Crystal & Space group & Case & Method & Remark & Work function Φ [eV] & experiment \\
\hline
orthorhombic ordered NbW₀.₅Mo₀.₅ & #65 & (010) surface plane, 6.8 Å slab & DFT (r2SCAN) & - & 4.7 & - \\
ZnSnSb2 & I-42d & (110) surface, 6.8 Å film & DFT (PBE) & - & 4.6 & - \\
CsCl-type TaMo & - & (110) surface plane, 18.1 Å slab & DFT (PBE) & - & 4.7 & - \\
NaGa₄ & - & thin film exposing the (100) face, roughly 8 Å in thickness, outermost Ga sites occupied by Si & optB88-vdW & - & 3.6 & - \\
tetragonal NiIn₂ & #140 & (101) surface plane, 6.3 Å slab & DFT (PBE) & - & 4.2 & - \\
MoSi2-type Hf₂Cu & - & (001) surface plane, 22.0 Å slab & DFT (PBEsol) & - & 4.0 & - \\
orthorhombic ordered W₀.₅Mo₀.₅Si₂ & #67 & (110) surface plane, 3.9 Å slab & DFT (PBE) & - & 4.8 & - \\
cubic HfCoSi & #216 & (110) surface plane, 10.2 Å slab & rev-vdW-DF2 & - & 4.2 & - \\
cubic calcium hexaboride & #221 & (110) surface plane, 14.6 Å slab & DFT (PBEsol) & - & 5.1 & CaB6 (Pm-3m): work function = 2.9 eV (thermionic emission) \\
rhombohedral Li₃Al₂ & #166 & (0001) surface plane, 4.7 Å slab & PBE+D3(BJ) & - & 2.8 & - \\
monoclinic HfSnSe₄ & #12 & 2D sheet, 2 layers thick & PBE+D3(BJ) & - & 5.8 & - \\
Li & Fm-3m & (001) surface, 10.8 Å film & DFT (PBEsol) & - & 3.2 & Li (bcc, Im-3m): work function = 2.93 eV (298 K) \\
trigonal ZrSeTe & #156 & 2D sheet, 4 layers thick & optB86b-vdW & doubtful & 5.0 & - \\
hexagonal germanium & #194 & (0001) surface plane, 17.4 Å slab & revPBE & - & 4.1 & Ge (Fd-3m): work function = 4.4 eV (clean surface) \\
FeB & - & (001) film, about 8 Å thick & DFT (PBEsol) & - & 4.8 & - \\
NbW2MoSi8 & Cmmm & (010) surface, 11.9 Å film & DFT (r2SCAN) & - & 4.5 & - \\
orthorhombic TiPdSi₂ & #26 & (010) surface plane, 9.5 Å slab & DFT (PBEsol) & - & 4.7 & - \\
orthorhombic ordered NbAs₀.₅P₀.₅ & #44 & (010) surface plane, 5.1 Å slab & WC & - & 4.5 & - \\
HfNbC2 & Pmmn & (010) surface, 6.9 Å film & DFT (PBE) & - & 3.5 & - \\
orthorhombic NiZnAs₂Te₂ & #31 & (100) surface plane, 8.7 Å slab & DFT (PBEsol) & - & 4.5 & - \\
WGeSi & - & thin film exposing the (100) face, roughly 8 Å in thickness, outermost Ge sites occupied by V & DFT (PBE) & - & 4.5 & - \\
tetragonal TaNbN & #129 & (100) surface plane, 7.8 Å slab & DFT (PBEsol) & - & 3.7 & - \\
GeSSe & P2/m & sheet, 3 layers & PBE+D3(BJ) & - & 5.7 & - \\
tetragonal Cu₂TlSe₂ & #139 & (101) surface plane, 7.3 Å slab & DFT (PBEsol) & - & 5.2 & - \\
orthorhombic CrTaSe₄ & #31 & 2D sheet, 2 layers thick & DFT (PBE) & - & 5.2 & - \\
CuSn4 & Ccce & (110) surface, 8.3 Å film & DFT (r2SCAN) & - & 4.2 & - \\
tetragonal Ti₂CTe₂ & #139 & 2D sheet, 3 layers thick & rVV10 & - & 4.7 & - \\
tetragonal LaPd₂Sb₂ & #129 & (100) surface plane, 7.1 Å slab & r²SCAN+rVV10 & - & 4.2 & - \\
MoTe2 & P21/m & sheet, 1 layer & DFT (LDA) & - & 4.7 & MoTe2 (1T' (monoclinic), P21/m): work function = 4.5 eV (film, UPS) \\
D03-ordered triiron aluminide & - & (110) surface plane, 4.0 Å slab & DFT (LDA) & - & 4.7 & - \\
TiOBr & - & sheet & DFT (PBEsol) & - & 4.8 & - \\
orthorhombic Hf₂ZrMoPb₂ & #71 & (001) surface plane, 15.1 Å slab & r²SCAN+SOC & - & 4.1 & - \\